zinc-blende ZnSe (space group #216); WC; volume 22.3 Å³/atom; vs experiment: volume 22.55 Å³/atom (diffraction)
AgCoO2 (space group #166); PBEsol; cell length a 2.843 Å; c-axis lattice parameter 18.37 Å; crystal density 7.704 g/cm^3; average distance from each atom to its closest neighbor 1.950 Å; minimum first-shell distance around Ag 2.115 Å; distance from Ag to its farthest first-shell neighbor 2.115 Å; vs experiment: a = 2.873, c = 18.336 Å (3-layer polytype, powder)
MgCdZn4O6 (space group Cm); HSE06@PBE; calculated minimum vertical band gap 2.505 eV
CaCdSn2 (space group #123), biaxially strained by +1.2% in the (001) plane; PET-OMat-S (machine-learned potential); wavenumber of the lowest-lying optical phonon at the Brillouin zone centre (negative if imaginary) 42.22 cm^-1
InAl2NSb2 (space group #119); r2SCAN; DOS near E_F (about ±0.2 eV) 0.304 states/eV per atom
GaAlNP (space group #25); MACE-MPA-0 (machine-learned potential); wavenumber of the lowest-lying optical phonon at the Brillouin zone centre (negative if imaginary) 143.0 cm^-1
HfZr3Se8 (space group #25); SevenNet-l3i5 (machine-learned potential) (remark: doubtful: it relaxed to a cell whose proportions differ from the given one's by over 8%); volume 24.1 Å³/atom
MgGeO3 (space group #99); GW (G0W0@LDA); calculated E_g 3.56 eV; vs experiment: MgGeO3 (Pbca): optical gap 5.68 eV (polycrystal, 295 K, diffuse reflectance)
Fe (space group #139), biaxially strained by -1% in the (001) plane; r2SCAN; DOS near E_F (about ±0.4 eV) 1.044 states/eV per atom; maximum atom-resolved spin moment 2.390 μB; E_strain 1.092 meV per atom; mean in-plane stress σ_∥ (positive = tensile) -2.243 GPa; vs experiment: unstrained Fe (γ, Fm-3m): ordered moment 0.7 μB (for Fe, neutron diffraction)
TiNbSi4 (space group #22), +0.75% strain applied along the [001] axis; PBEsol; volume 14.2 Å³/atom
CoNiGe (space group P3m1); WC; DOS near E_F (about ±0.2 eV) 0.782 states/eV per atom; electron spin polarization in an energy window around E_F -16.73 %; maximum atom-resolved spin moment 0.511 μB
ScVSiGe (space group #26); PBE (remark: doubtful: it includes the strain energy of another functional's geometry); formation enthalpy -0.44 eV per atom
GdInN2 (space group #166); PBE; volume 14.2 Å³/atom
LaRu4P12 (space group #204); optB88-vdW; volume 16.0 Å³/atom
HfGeN2 (space group #123); RPBE; DOS near E_F (about ±0.4 eV) 0.280 states/eV per atom
Al2TaNbO8 (space group #30), biaxially strained by +1.5% in the (100) plane; PBE; directionally averaged hole effective mass (harmonic mean) 1.458 mₑ
Sn2Ge5Si (space group R3m), -3% biaxial strain in the (0001) plane, other dimensions held; PBEsol; calculated E_g 0.00 eV
Nb2S5 (space group Pbam); LDA (remark: doubtful: it includes the strain energy of another functional's geometry); ΔE (vs. Cmmm phase) 31.51 meV per atom
KLaSn2O6 (space group #123), biaxially strained by +2% in the (110) plane; PET-OMat-S (machine-learned potential); E_strain 9.232 meV per atom; mean in-plane stress σ_∥ (positive = tensile) 5.160 GPa
La2CoSnO6 (space group Fm-3m), at 5 GPa; PBE; DOS near E_F (about ±0.2 eV) 0.166 states/eV per atom; electron spin polarization in an energy window around E_F -3.27 %; maximum atom-resolved spin moment 0.090 μB
RbMgNdHg (space group #216); PBEsol (remark: not the ground state); crystal density 5.776 g/cm^3; average distance from each atom to its closest neighbor 3.488 Å; cell length a 8.056 Å; average distance from the Rb site to its 8 nearest neighbors 3.488 Å
HfZrO4 (space group #59), +0.8% strain applied along the [100] axis; PBEsol; cell length a 3.598 Å; b-axis lattice constant 3.553 Å; c-axis lattice parameter 10.30 Å; crystal density 8.418 g/cm^3; average distance from each atom to its closest neighbor 2.067 Å; minimum first-shell distance around Zr 2.068 Å
Nb3V2N5 (space group #139), biaxially strained by -1.5% in the (001) plane; PET-OMat-S (machine-learned potential); E_strain 9.824 meV per atom; mean in-plane stress σ_∥ (positive = tensile) -10.59 GPa
GeSiO4 (space group C2221), +3% biaxial strain in the (001) plane; HSE06; calculated E_g 6.24 eV